Simulation summary

Compound & Space group & System & Theory & Remark & Result & lab value \\
\hline
Pb3Si3N8 & P-6 & - & hybrid DFT (HSE06) & doubtful & hole effective mass mh* harmonically averaged over directions 1.565 m_e & - \\
Bi2Te3 & C2/m, #12 & under an applied pressure of 0.5 GPa & GFN1-xTB (tight binding) & - & volume 27 Å3/atom & Bi2Te3 (R-3m) at ambient pressure: volume 33.95 Å³/atom (diffraction) \\
TiS2 & - & atomically thin sheet & DFT (r2SCAN) & - & average nearest-neighbor distance 2.424 Å; vertical distance between the top and bottom atoms 2.806 Å; unit-cell edge length a 3.424 Å; mean bond length between the S site and its 3 nearest neighbours 2.424 Å & - \\
Lu2PN2 & I4/mmm, #139 & - & DFT-LDA & without LO-TO splitting & ω_max(Γ) 533 1/cm & - \\
NbW2MoSe8 & Imm2, #44 & - & GFN1-xTB (tight binding) & - & calculated energy gap 0.0 eV & - \\
MnAlPb & P4/nmm, #129 & - & DFT (r2SCAN) & - & total magnetic moment per atom 0.9 Bohr magnetons per atom & - \\
Mg4CuGa & I422, #97 & under an applied pressure of 6 GPa & DFT (r2SCAN) & - & unit-cell edge length a 6.390 Å; unit-cell parameter c 5.061 Å; theoretical density 3.704 g/cm³; average nearest-neighbor distance 2.649 Å; shortest Ga–X distance (X in the first shell) 2.530 Å; maximum first-shell bond length around gallium 2.709 Å & - \\
Ba3MgTa2S9 & P-3m1 & - & WC & doubtful: the gap is so narrow that the bands may be inverted & hole effective mass mh* harmonically averaged over directions 0.545 m_e & - \\
HfZr2S3Te3 & Cm, #8 & under an applied pressure of 6 GPa & r2SCAN+D3(BJ) & - & maximum first-shell bond length around hafnium 2.481 Å; change in cell volume -12.79 % & - \\
CaBeAsH & P3m1, #156 & in the CaBePH lattice & SevenNet-0 (machine-learned potential) & - & C44 42.08 GPa; polycrystalline Poisson's ratio ν (Hill average) 0.283; polycrystalline P-wave velocity 5.887 km/s; transverse acoustic velocity vT in polycrystalline form 3.237 km/s; Debye temperature ΘD from the average sound velocity 448.2 K & - \\
TiGa3 & Pm-3m, #221 & - & MACE-MPA-0 (machine-learned potential) & - & volume 16 Å3/atom & TiGa3 (I4/mmm): volume 15.67 Å³/atom (diffraction) \\
Ru3Cu2Si5 & R-3m, #166 & - & DFT (r2SCAN) & - & volume 12 Å3/atom & - \\
YAl & Cmcm, #63 & - & AM05 & - & calculated energy gap 0.0 eV & - \\
RhNiAgIn3 & Amm2, #38 & - & BEEF-vdW & - & D(E) averaged from about 0.2 eV below to about 0.2 eV above EF 0.475 states/eV per atom & - \\
Mg2ZrHfN4 & P2/m & - & PET-OMat-S (machine-learned potential) & - & G_VRH 123.3 GPa; aggregate Young's modulus Y (VRH) 299.3 GPa; polycrystalline Poisson's ratio ν (Hill average) 0.214; polycrystalline P-wave velocity 7.077 km/s; transverse acoustic velocity vT in polycrystalline form 4.268 km/s; Debye temperature ΘD from the average sound velocity 622.8 K & - \\
ReWCr10 & P-1 & +2% biaxial strain in the (001) plane & DFT (r2SCAN) & - & maximum first-shell bond length around rhenium 2.951 Å; out-of-plane strain normal to (001) -1.492 % & - \\
Ru4NiAl5 & C2/m, #12 & +3% [010] uniaxial strain & DFT (PBEsol) & - & calculated energy gap 0.0 eV & - \\
RbCaSbI6 & P312, #149 & - & DFT (r2SCAN) & doubtful & hole effective mass mh* harmonically averaged over directions 7.565 m_e & - \\
Ca3In3Sn2VO14 & P321, #150 & - & DFT (PBEsol) & doubtful & average electron effective mass 0.89 m_e & - \\
W2VCo2Si4 & P3m1 & - & DFT (r2SCAN) & - & volume 14 Å3/atom & - \\
Ag3Al5 & Cm, #8 & - & DFT-LDA & - & calculated energy gap 0.0 eV & - \\
MoNi3Si5 & P3m1, #156 & - & hybrid DFT (HSE06) & doubtful: it includes the strain energy of another functional's geometry & formation energy -0.3 eV per atom & - \\
Cd3SeTe2 & I4/mmm, #139 & - & DFT (r2SCAN) & - & formation energy -0.5 eV per atom & - \\
Pd8SeS & P-4, #81 & -0.8% [100] uniaxial strain & BEEF-vdW & - & D(E) averaged from about 0.2 eV below to about 0.2 eV above EF 0.501 states/eV per atom & - \\